First-principles data

Ru2PtAl3 (P2/m) | DFT (r2SCAN) | a: 4.188 Å | cell length b: 3.063 Å | unit cell dimension c: 6.638 Å | mass per unit volume: 9.823 g/cc | average nearest-neighbor distance: 2.569 Å | mean interatomic distance between platinum and its 14 nearest neighbouring atoms: 2.778 Å
ordered Al0.5In0.5O (#107) | HLE17 | calculated band gap Eg: 2.8 eV
ScAl5N6 (scandium aluminum nitride) (#115) | DFT (PBEsol) | n_avg (long-wavelength limit, mean over directions): 2.262 | ne − no: 0.011
L10 AlMn, under uniaxial strain of -0.5% in the [100] direction | BEEF-vdW | cell volume per atom: 13 Å3/atom
Ba4BiAs3O10 (P1) | DFT (PBEsol) (remark: doubtful) | a: 6.001 Å
NaHSeO4 (I-4) | DFT (PBEsol) | lowest optical-branch frequency at the BZ center (negative for an imaginary mode): -1111 cm-1
LaCoGa5 (P4/mmm) | GAM | cell volume per atom: 19 Å3/atom
Cd2SnSe4 (cadmium tin selenide) (#121) | DFT (PBEsol) (remark: doubtful) | static εr: 11
SrO2 (strontium oxide) (#63) | TM (remark: doubtful: it relaxed to a cell whose proportions differ from the given one's by over 8%) | cell volume per atom: 17 Å3/atom; vs observed: SrO2 (I4/mmm): volume = 13.76 Å³/atom (diffraction)
MgAl2Se4 (magnesium aluminum selenide) (#82) | hybrid DFT (HSE06) (remark: without LO-TO splitting) | maximum zone-center phonon frequency (no LO-TO splitting): 378 cm-1
HfBaAs2O8 (#147) | SevenNet-0 (machine-learned potential) | bulk modulus B: 34 GPa
InGaS3 (Cmc21), -1% uniaxial strain along [100] | HSE06+D3(BJ) | calculated smallest valence-to-conduction band gap at the same k-point: 3.049 eV | strain energy per atom: 0.723 meV/atom | uniaxial stress σ (positive in tension): -1.085 GPa; vs observed: unstrained InGaS3 (P61): band gap = 2.73 eV (imaging spectroscopic ellipsometry)
intermetallic Ru2NiAl3 (#123) | DFT (PBEsol) (remark: without LO-TO splitting) | maximum zone-center phonon frequency (no LO-TO splitting): 358 cm-1
Gd3C (gadolinium carbide) (#71) | DFT (PBEsol) | density of states within about 0.2 eV of the Fermi energy: 1.079 states/eV per atom | average vF: 2.506 10⁵ m/s | spin polarization ratio near the Fermi energy: -19.95 % | Voigt–Reuss–Hill shear modulus: 28.87 GPa | modulus of elasticity (Hill average): 72.58 GPa | maximum site-projected spin moment: 7.083 Bohr magnetons
Co2N (cobalt nitride) (#58), sheared by +5.4% between the [001] and [100] axes | hybrid DFT (HSE06) (remark: without LO-TO splitting) | maximum zone-center phonon frequency (no LO-TO splitting): 651 cm-1
Y2SiC2N6 (#12) | PET-OMat-S (machine-learned potential) | cell volume per atom: 14 Å3/atom
Co2GaGe2 (cobalt gallium germanide) (#164) | SCAN | density of states within about 0.2 eV of the Fermi energy: 0.321 states/eV per atom
Ag2AlF5 (silver aluminum fluoride) (#71) | CAM-B3LYP | calculated smallest valence-to-conduction band gap at the same k-point: 6.863 eV
AlMg2Li3Y3La3 (#44) | hybrid DFT (HSE06) | calculated band gap Eg: 0.0 eV
AgAlS2 (silver aluminum sulfide) (#160) | DFT (PBEsol) | calculated smallest valence-to-conduction band gap at the same k-point: 1.734 eV; vs observed: AgAlS2 (chalcopyrite, I-42d): band gap = 3.13 eV
Mn2N (manganese nitride) (#58) | DFT (LDA) | density of states within about 0.4 eV of the Fermi energy: 0.990 states/eV per atom | spin polarization ratio near the Fermi energy: 14.58 % | maximum site-projected spin moment: 1.882 Bohr magnetons; vs observed: Mn2N (ξ-Fe2N type, Pbcn): ordered moment = 1.4 μB (for Mn, 230 K, neutron diffraction)
ScTiP2 (scandium titanium phosphide) (#166), at a pressure of 10 GPa | BEEF-vdW | density of states within about 0.2 eV of the Fermi energy: 0.488 states/eV per atom | average vF: 4.520 10⁵ m/s
Nb3Al5As (niobium aluminum arsenide) (#5) | PET-OMat-S (machine-learned potential) | Voigt–Reuss–Hill shear modulus: 57.78 GPa | modulus of elasticity (Hill average): 149.6 GPa | Poisson's ratio νH in the Hill approximation: 0.295 | speed of sound (longitudinal, polycrystalline): 6.062 km/s | polycrystalline shear wave velocity: 3.270 km/s | Debye temperature from elastic wave velocities: 425.3 K
P4Se3 (#62), cell parameters taken from As4Se3 | GLLB-SC | calculated smallest valence-to-conduction band gap at the same k-point: 3.006 eV
Ba2SiGeO6 (P21) | DFT (PBEsol) | mass per unit volume: 4.811 g/cc | average nearest-neighbor distance: 1.861 Å | a: 4.567 Å | cell length b: 12.64 Å | unit cell dimension c: 5.636 Å | β angle of the conventional unit cell: 90.18 degrees
Ca2AuAs (Fm-3m) | DFT (r2SCAN) (remark: without LO-TO splitting) | maximum zone-center phonon frequency (no LO-TO splitting): 193 cm-1
intermetallic WPt5 (#189), under uniaxial strain of +2% in the [1-100] direction | EAM (force field) | cell volume per atom: 16 Å3/atom
ordered Mg0.25Cd0.75O (#115) | r2SCANh | calculated smallest valence-to-conduction band gap at the same k-point: 1.326 eV
Y2CoPtB (yttrium cobalt platinum boride) (#123), biaxially strained by +3% in the (110) plane, cell otherwise fixed | MACE-MPA-0 (machine-learned potential) | strain energy per atom: 24.33 meV/atom | mean in-plane stress (negative in compression): 6.503 GPa
SO2 (Ama2) | DFT (PBEsol) | mass per unit volume: 2.340 g/cc | average nearest-neighbor distance: 1.527 Å | a: 4.824 Å | cell length b: 7.794 Å | unit cell dimension c: 4.837 Å | average S-site bond length (3 nearest neighbors): 1.603 Å; vs observed: SO2 (phase not stated): density = 1.928 g/cm³ (82 K)
ZrSc7As4 (I-42m) | PET-OMat-S (machine-learned potential) | cell volume per atom: 20 Å3/atom
Cs4TlI5 (I4) | DFT (PBEsol) (remark: doubtful) | harmonic average of the effective mass of holes over crystal directions: 2.216 m_e